Simulation summary

LiMgGaF6 [P42nm] was studied in r2SCAN + SOC, where its r2SCAN gap with the coupling equals 7.25 eV.

Within r2SCAN + SOC, double perovskite La₂ZnTiO₆ is found to have a r2SCAN gap with the coupling of 3.36 eV. In experiments on it, the band gap is 3.9 eV (powder, diffuse reflectance).

K4SrBr6 [R-3c] was studied in r2SCAN + SOC, where its r2SCAN gap with the coupling equals 4.88 eV.

C15H13Cl2NOS [P-1] was studied in r2SCAN + SOC, where its r2SCAN gap with the coupling equals 1.78 eV.